Simulation summary

crystal	symmetry	system	method	volume [Å3/atom]	observed
MgSnZn2O4	No. 111	+1.6% uniaxial strain parallel to [001]	DFT (PBEsol)	13.5	-
V3Sb2	R-3m	-1% biaxial strain in the (0001) plane	MACE-MPA-0 (machine-learned potential)	17.7	-
Sr2HfTiO6	No. 123	+1% uniaxial strain parallel to [110]	PET-MAD-S 1.6 (machine-learned potential)	13.0	-
SnPb3Te4	Pm-3m	-	r2SCAN meta-GGA	34.3	-
Si3P4	No. 176	-	optB88-vdW	22.4	-
carborundum	No. 187	-	DFT (PBEsol)	9.1	SiC (24-layer polytype, R3m): volume = 10.37 Å³/atom (diffraction)
In3AlAs4	R3m	-2.4% biaxial strain in the (0001) plane	DFT (PBEsol)	25.9	-
sodium bismuth disulfide	No. 166	-	DFT (PBEsol)	23.4	-
YTiO3	No. 194	-	MACE-MPA-0 (machine-learned potential)	12.9	YTiO3 (Pnma): volume = 11.55 Å³/atom (293 K, diffraction)
IrCu2Al3	No. 42	-	DFT (PBEsol)	13.8	-
MgCdW2O8	No. 3	+1.2% uniaxial strain parallel to [001]	r2SCAN meta-GGA	11.9	-
L12 NdPt3	-	-	PET-OMat-S (machine-learned potential)	18.5	volume = 16.72 Å³/atom (diffraction)